According to r2SCAN meta-GGA, tetragonal TiPt4Al3 in I4/mmm has a mean atomic volume of 14.8 Å³/atom.

At the r2SCAN+D3(BJ) level, hexagonal WSe2 in P63mc (remark: without LO-TO splitting) shows an ω_max(Γ) of 312 cm^-1. Measurements on WSe2 (P63/mmc) find a highest zone-centre phonon of 310 cm⁻¹ (resonant Raman scattering).

At the Stillinger-Weber (force field) level, tetragonal Zn4SSe3 in I-42m (+1% uniaxial strain along [001]) shows an E_strain of 0.462 meV/atom and a uniaxial stress σ (positive in tension) of 0.680 GPa.

At the HISS level, tetragonal InB4P4Sb in I-4 (on the lattice of GaB4P4Sb) shows a computed E_gap of 1.97 eV.

At the PET-MAD-S 1.6 (machine-learned potential) level, trigonal Rb2AgRhH6 in P-3m1 (-4.5% biaxial strain in the (0001) plane) shows an E_strain of 11.46 meV/atom and a mean in-plane stress (negative in compression) of -2.733 GPa.

At the MACE-MPA-0 (machine-learned potential) level, MgTiNiCu in F-43m (remark: without LO-TO splitting) shows an ω_max(Γ) of 295 cm^-1.

According to DFT-LDA, cubic Hf4CN3 in Pm-3m has a mean atomic volume of 11.3 Å³/atom.

At the HSE06 hybrid DFT level, hexagonal NaAgTe in P63/mmc shows a computed E_gap of 1.06 eV.

At the BEEF-vdW level, orthorhombic Cu2SnS3 in Imm2 (at 3 GPa) shows a mean atomic volume of 20.2 Å³/atom. Experiment gives Cu2SnS3 (Cc) at ambient pressure a volume of 20.06 Å³/atom (293 K, diffraction).

According to DFT (PBEsol), tetragonal KAgH3 in I4/mmm has a mean atomic volume of 12.6 Å³/atom.

According to BEEF-vdW, enargite Cu3AsS4 (-0.5% biaxial strain in the (100) plane) (remark: doubtful: the gap is so narrow that the bands may be crossed or inverted) has a computed E_gap of 0.05 eV. In experiments on unstrained Cu3AsS4 (Pmn21), the band gap is 1.24 eV.

At the DFT-LDA level, wurtzite BeO in P63mc (+2% uniaxial strain along [11-20]) shows a computed minimum direct band gap of 7.482 eV. As measured, unstrained BeO (wurtzite, P63mc) has a band gap of 10.6 eV.

At the N12 level, orthorhombic Rh3Ag in Cmmm shows a D(E) averaged from about 0.2 eV below to about 0.2 eV above E_F of 1.779 states/eV per atom and an average electron speed at the Fermi level of 2.920 10⁵ m/s.

At the r2SCAN+rVV10 level, PtNiGeSi in Pmn21 shows a D(E) averaged from about 0.2 eV below to about 0.2 eV above E_F of 0.270 states/eV per atom.

According to DFT (PBEsol), rhombohedral Ga5N2P2As in R3m has a lowest optical-branch frequency at the BZ center (negative for an imaginary mode) of 50.07 cm^-1.

According to r2SCAN meta-GGA, monoclinic HfZr5Al3N3 in Cm has a lowest optical-branch frequency at the BZ center (negative for an imaginary mode) of 98.67 cm^-1.

At the LDA+SOC level, monoclinic NbVB8 in C2/m (at 3 GPa) shows a D(E) averaged from about 0.2 eV below to about 0.2 eV above E_F of 0.319 states/eV per atom.

At the DFT (PBEsol) level, rhombohedral MgPb3S2Se2 in R3m shows a ΔE_f of -0.72 eV atom⁻¹.

According to HSE06 hybrid DFT, Sr2C3 in Pnnm has a computed minimum direct band gap of 2.358 eV.

At the r2SCAN meta-GGA level, orthorhombic MgCdZn2Se4 in Amm2 shows an electron effective mass m* of 0.14 mₑ.

According to HSE06 hybrid DFT, MgPb3Sn2Te6 in P3m1 has a computed E_gap of 0.75 eV.

At the PET-MAD-S 1.6 (machine-learned potential) level, tetragonal LiCu2BiS4 in I-42m shows a bulk modulus of 53 GPa.

At the PET-MAD-S 1.6 (machine-learned potential) level, W2VSi2Ge in Cmmm shows a lowest optical-branch frequency at the BZ center (negative for an imaginary mode) of -138.8 cm^-1.

At the r2SCAN-L level, Ru4NiAl5 in P4/mmm shows a ΔE_f of -0.69 eV atom⁻¹.